First-principles data

According to rSCAN, SnSiO4 in P2_1, no. 4 has a calculated lowest direct bandgap of 3.827 eV.

According to vdW-DF-cx, silver orthovanadate in P-1, no. 2 has a calculated lowest direct bandgap of 1.157 eV.

According to GW (G0W0 from PBE), γ-cuprous bromide (+1% (111) biaxial strain) has a calculated lowest direct bandgap of 1.211 eV. Experimentally, unstrained CuBr (F-43m) has a band gap of 2.94 eV (298 K).

According to LDA (VWN), Sn3ZrS4Se4 in P3m1, no. 156 (+2.4% (0001) biaxial strain) has a calculated lowest direct bandgap of 0.587 eV.

According to DFT-PBEsol, cubic strontium titanium oxide in Pm-3m, no. 221 (+0.8% [110] uniaxial strain) has a calculated lowest direct bandgap of 2.153 eV. Measurements on unstrained SrTiO3 (perovskite, Pm-3m) find a smallest direct gap of 3.75 eV (ellipsometry).

At the PBE0 level, zinc tin diarsenide in P3m1, no. 156 shows a calculated lowest direct bandgap of 0.517 eV. In experiments on ZnSnAs2 (I-42d), the band gap is 0.7 eV (polycrystal, thermal gap from Arrhenius slope of high-temperature conductivity).

According to DFT (LDA), caesium bismuthide in Fm-3m, no. 225 has a calculated lowest direct bandgap of 0.973 eV.

At the DFT (r2SCAN) level, TiZrCa2O6 in P4mm, no. 99 shows a calculated lowest direct bandgap of 3.502 eV.

At the DFT-PBE level, a sheet of Sn2PbBaF8 (biaxial in-plane strain ε = +1.5%) shows a calculated lowest direct bandgap of 4.350 eV.

At the DFT-PBEsol level, Mn4ZnCdO8 in F222, no. 22 (+3% (001) biaxial strain) shows a calculated lowest direct bandgap of 0.490 eV.

At the DFT (r2SCAN) level, Li2CO3 in C2/m shows a calculated lowest direct bandgap of 5.351 eV. When Li2CO3 (C2/c) is measured, the optical gap is 7.5 eV (roughly, between 7.1 and 7.6 eV by the onset's assumed shape, at 295 K, by reflection electron energy loss spectroscopy).

At the hybrid DFT (HSE06) level, a sheet of BiSbI6 (uniaxial ε = +2% along the shortest lattice translation) shows a calculated lowest direct bandgap of 3.007 eV.